Simulation summary

DFT (PBE) run on (100) PbSrNb2O6 surface in I-42m, t_film = 8.6 Å finished: avg. NN distance r_NN = 2.080 Å, slab thickness d between the centres of the outermost atoms = 8.576 Å, shortest nearest-neighbor distance = 1.849 Å
HSE06@PBE run on alpha-germanium monoselenide in Pnma, two-dimensional crystal, 3L finished: electron affinity (EA) = 3.40 eV; vs expt.: GeSe (Pnma): electron affinity 4.27 eV (ionisation energy less the band gap)
DFT (PBEsol) run on Cu3In2AlO6 in C2/m, (100) surface, 15.2 Å film finished: valence band maximum below the vacuum level = 5.01 eV
DFT (PBEsol) run on A15 triniobium germanide, Ga on the Ge site, doped with 12.5% gallium finished: mean density of states in a window of roughly ±0.4 eV centred on E_F = 1.101 states/eV per atom
DFT (PBEsol) run on (010) Pt3Ge surface in C2/m, t_film = 3.9 Å finished: surface energy per unit area = 2.04 J m⁻²
HSEsol run on (110) tin(IV) sulfide surface in I-42d, t_film = 7.6 Å finished: theoretical lowest direct bandgap = 2.308 eV; vs expt.: bulk SnS2 (P-3m1): smallest direct gap 2.88 eV (optical measurement)
DFT (PBEsol) run on MnFe2Si in Fm-3m finished: heat of formation = -0.39 eV atom⁻¹
vdW-DF-cx run on TiMoTe4 in Pmn21, sheet, 2 layers (remark: doubtful) finished: WF = 4.95 eV